First-principles data

We ran PBEsol on CaInAlTe4 in P4/nbm and found that its hole conductivity effective mass (directional harmonic mean) is 0.460 m_0, its Hill-averaged shear modulus G_H is 15.47 GPa, its modulus of elasticity (Hill average) is 39.16 GPa, its stiffness matrix element C11 is 40.86 GPa, its stiffness matrix element C12 is 22.65 GPa and its stiffness matrix element C13 is 14.02 GPa.

When In1 Ni2 in Fd-3m, #227 is calculated with r2SCAN, the volume is 13.6 Å^3/atom. Measurements on In1 Ni2 (P63/mmc) find a volume of 13.56 Å³/atom (diffraction).

When AgIn2PSe2 in I-4m2 is calculated with HSE06, the a-axis length is 4.204 Å, the unit cell dimension c is 18.59 Å, the crystal density is 5.320 g/cm³, the average nearest-neighbour interatomic distance is 2.594 Å, the shortest P–neighbor distance in the first coordination shell is 2.557 Å and the longest P bond length in the first coordination shell is 2.557 Å.

We ran r2SCAN on Ag1 Al2 Si1 Sr1 in Imm2, #44 and found that its D(E) averaged from about 0.4 eV below to about 0.4 eV above E_F is 0.215 states/eV per atom.

We ran r2SCAN on As1 Cu2 in P4/nmm, #129 and found that its volume is 14.0 Å^3/atom. Measurements on it find a volume of 14.21 Å³/atom (diffraction).

We ran PBEsol on Ga1 Ge1 K1 in P63/mmc, #194 (remark: doubtful: the gap is so narrow that the bands may be inverted) and found that its hole conductivity effective mass (directional harmonic mean) is 0.040 m_0.

When Ba1 Mg1 N4 in C2, #5 is calculated with MS-PBEl, the volume is 15.8 Å^3/atom.

We ran AM05 on V4CuGa in Cmmm (remark: doubtful: it includes the strain energy of another functional's geometry) and found that its formation energy per atom is -0.01 eV per atom.

When Ge1 Si3 Ta8 in P422, #89 is calculated with PBEsol, the stiffness matrix element C33 is 324.1 GPa, the stiffness matrix element C44 is 135.2 GPa, the polycrystalline Poisson's ratio ν (Hill average) is 0.288, the longitudinal sound speed in the polycrystalline material is 5.178 km/s, the polycrystalline shear wave velocity is 2.827 km/s and the Debye temperature derived from elastic moduli is 372.6 K.

When Ge1 Ir1 La1 in P63/mmc, #194 is calculated with MACE-MPA-0 (machine-learned potential), the formation energy per atom is -0.82 eV per atom.

We ran PBEsol on Ag2InAlO2Se2 in P1 (remark: doubtful: it relaxed to a cell whose proportions differ from the given one's by over 8%; without LO-TO splitting) and found that its highest-frequency Γ mode without LO–TO splitting is 750 cm-1.

When C2 Si1 Zr1 in R3m, #160 is calculated with PBEsol, the calculated E_g is 0.71 eV.

When Ga1 In1 Na2 Se4 in I-4, #82 is calculated with r2SCAN, the direction-averaged optical dielectric constant is 4.899, the directionally averaged long-wavelength refractive index is 2.213 and the double refraction (n_e − n_o) is 0.027.

We ran PET-OMat-S (machine-learned potential) on Al1 Ni2 Ti1 in Fm-3m, #225 and found that its lowest optical phonon frequency at Γ (imaginary shown as negative) is 107.4 cm-1.

When Hf2CSn MAX phase in P63/mmc is calculated with MS1, the D(E) averaged from about 0.2 eV below to about 0.2 eV above E_F is 0.366 states/eV per atom.

When Li2 Nb2 Se3 Te1 in P3m1, #156 is calculated with MACE-MPA-0 (machine-learned potential), the formation energy per atom is -0.95 eV per atom.

When stannous oxide (SnO) in Pmn21, #31 is calculated with DD-r2SCANH, the calculated E_g^dir is 3.110 eV. Measurements on SnO (P4/nmm) find a smallest direct gap of 2.27 eV.

When B3 N2 P1 in C222, #21 is calculated with r2SCAN, the hole conductivity effective mass (directional harmonic mean) is 0.383 m_0.

We ran PBEsol on Ir2 Ni1 Ti3 Zn3 in P-62m, #189 and found that its stiffness matrix element C44 is 63.66 GPa, its polycrystalline Poisson's ratio ν (Hill average) is 0.348, its longitudinal sound speed in the polycrystalline material is 4.993 km/s, its polycrystalline shear wave velocity is 2.411 km/s and its Debye temperature derived from elastic moduli is 333.8 K.

We ran r2SCAN+rVV10 on Ca4 N4 Ti1 in P-1, #2 and found that its calculated E_g is 1.90 eV.

We ran PBEsol on ScNbS4 in P2/c (remark: without LO-TO splitting) and found that its highest-frequency Γ mode without LO–TO splitting is 422 cm-1.

We ran PET-OMat-S+D3(BJ) (machine-learned potential) on Cd2 Hg1 Mg1 Te4 in Amm2, #38 (remark: without LO-TO splitting) and found that its highest-frequency Γ mode without LO–TO splitting is 256 cm-1.

We ran mBEEF on Pb2 S3 Se1 Zn2 in R-3m, #166 (remark: doubtful: it includes the strain energy of another functional's geometry) and found that its formation energy per atom is -0.42 eV per atom.

We ran r2SCAN on Al3 Ga1 O6 in Pc, #7 (+2% uniaxial strain along [010]) and found that its longest O bond length in the first coordination shell is 2.119 Å and its average lateral strain is -0.431 %.

We ran PBEsol on Ag1 Cu2 Pt1 in Ama2, #40 and found that its Debye temperature derived from elastic moduli is 259.7 K.

When Ag2 Ca1 Ga1 Ge1 in I4mm, #107 is calculated with PBEsol, the formation energy per atom is -0.34 eV per atom.

We ran PBE0+SOC on Ga2 S1 Se2 in Cm, #8 (-1.5% biaxial strain in the (100) plane) and found that its calculated E_g^dir is 2.568 eV.

We ran PET-OMat-S (machine-learned potential) on Ti2GaB3 in Imm2 and found that its volume is 10.5 Å^3/atom.

When Al4 N3 P1 in Pm, #6 is calculated with HISS, the calculated E_g^dir is 2.091 eV, the hole conductivity effective mass (directional harmonic mean) is 0.381 m_0, the Hill-averaged shear modulus G_H is 98.07 GPa, the modulus of elasticity (Hill average) is 246.8 GPa, the polycrystalline Poisson's ratio ν (Hill average) is 0.258 and the H_V (empirical estimate) is 14.81 GPa.

We ran HISS on Al2 Ga2 P3 Sb1 in Cmm2, #35 and found that its hole conductivity effective mass (directional harmonic mean) is 0.253 m_0, its Hill-averaged shear modulus G_H is 51.62 GPa, its modulus of elasticity (Hill average) is 128.6 GPa, its ω_max(Γ) of the simulation cell is 427.0 cm-1, its polycrystalline Poisson's ratio ν (Hill average) is 0.245 and its H_V (empirical estimate) is 7.795 GPa.

We ran PET-MAD-S 1.6 (machine-learned potential) on Mo4 Nb1 Ti1 in P3m1, #156 and found that its formation energy per atom is -0.10 eV per atom.

We ran MACE-MPA-0 (machine-learned potential) on Hf1 Zn4 Zr1 in F-43m, #216 and found that its volume is 16.6 Å^3/atom.